Computed values

Calculations on Zn$_2$Hg$_4$S$_3$Te$_3$ [P3m1] with PET-MAD-S 1.6 (machine-learned potential) yield a bulk elastic modulus of 48 GPa. With PBEsol, we obtain for ordered Ga$_{0.5}$Al$_{0.5}$P$_{0.5}$As$_{0.5}$ [P3m1] ((0001) in-plane biaxial strain of +1%) (remark: doubtful) an ε$_s$ of 12.8. With GFN1-xTB (tight binding), we obtain for rhombohedral WS$_2$ a volume per atom of 16.9 Å^3/atom. Experiment gives it a volume of 17.74 Å³/atom (diffraction). With PBE+D3(BJ), we obtain for α-SnO [P4/nmm] (+3.6% biaxial strain in the (001) plane) a lowest zone-centre optic mode frequency (negative when imaginary) of 102.5 1/cm. With r2SCAN+D3(BJ)-ATM, we obtain for InBNP [P3m1] an elastic constant C$_{44}$ of 51.36 GPa, a VRH Poisson's ratio of 0.260, an aggregate compressional wave velocity V$_P$ of 6.931 km/s, a polycrystalline transverse sound velocity of 3.946 km/s and a θ$_D$ from the mean sound velocity of 544.8 K. With PBEsol, we obtain for ordered Ni$_2$Hf$_{0.5}$Zr$_{0.5}$Si$_2$ [Cmmm] (under uniaxial strain of +1% in the [010] direction) a largest Zr–ligand distance in the first coordination shell of 3.056 Å and a mean strain normal to the load axis of -0.379 %. With PET-OMat-S (machine-learned potential), we obtain for KSbN$_2$O$_8$ [R-3] ((0001) in-plane biaxial strain of +3%) an elastic strain energy of 7.748 meV/atom and a ⟨σ$_∥$⟩ (tension positive) of 3.194 GPa. Calculations on NaLaZr2O6 [P4/mmm] with PBEsol yield a CBM effective mass of 0.52 m0. With PBE, we obtain for SbNb2VO10 [Pm] a CBM effective mass of 2.30 m0. Calculations on ordered Hf$_{0.5}$Ti$_{0.5}$NbCN [P3m1] with MS2 yield a density of states within about 0.2 eV of the Fermi energy of 0.222 states/eV per atom. Calculations on ordered Sn$_{0.25}$Ge$_{0.75}$Cl$_2$ [P-6m2] with rev-vdW-DF2 yield an enthalpy of formation of -0.83 eV/atom. Calculations on FePd2Pt [Fmmm] (no spin) with LDA yield a density of states within about 0.4 eV of the Fermi energy of 1.961 states/eV per atom. With PBE, we obtain for GeSi$_5$ [Pmma] (at a pressure of 3 GPa) (remark: doubtful) a CBM effective mass of 0.26 m0. With PBE+D3(BJ), we obtain for InS [R3m] a mass density of 4.659 g/cm3, a nearest-neighbor distance averaged over all atoms of 2.533 Å, a length of lattice vector a of 3.879 Å, a lattice parameter c of 24.11 Å and an avg. NN distance at the S site (3 neighbors) of 2.533 Å. Experiment gives InS (Pnnm) a density of 5.18 g/cm³. With r2SCAN, we obtain for Si2CGe [R3m] a volume per atom of 15.9 Å^3/atom. With PBEsol, we obtain for MgZn$_5$O$_6$ [P3m1] ((0001) in-plane biaxial strain of +1%) an elastic strain energy of 1.467 meV/atom and a ⟨σ$_∥$⟩ (tension positive) of 2.108 GPa. With r2SCAN, we obtain for ordered Sn$_{2.5}$Ge$_{1.5}$C [I-4m2] a calculated bandgap energy of 0.00 eV. With CHGNet 0.3.0 (machine-learned potential), we obtain for PtFe [R-3m] a volume per atom of 13.8 Å^3/atom. Measurements on PtFe (P4/mmm) find a volume of 13.70 Å³/atom (diffraction). Calculations on wurtzite AlSb [P63mc] (+1.5% biaxial strain in the (0001) plane) with PBE0 yield a calculated min. direct gap of 1.989 eV. Experimentally, unstrained AlSb (F-43m) has a smallest direct gap of 2.22 eV. Calculations on ZrTiN2 [P4/mmm] with PBEsol yield a volume per atom of 10.7 Å^3/atom. With PBEsol, we obtain for ScVC$_2$ [R-3m] a density of states within about 0.2 eV of the Fermi energy of 0.225 states/eV per atom and a Fermi-surface average of v$_F$ of 3.968 10⁵ m/s. With PBE+D3(BJ)+SOC, we obtain for CsNaSe [F-43m] (remark: without LO-TO splitting) an ω$_{max}$(Γ) of 126 1/cm. With PW91, we obtain for ZrCuSi2 [P4/nmm] (-1% biaxial strain in the (001) plane) a density of states within about 0.2 eV of the Fermi energy of 0.375 states/eV per atom. With r2SCAN, we obtain for Al$_3$PAs$_2$ [P3m1] an enthalpy of formation of -0.67 eV/atom.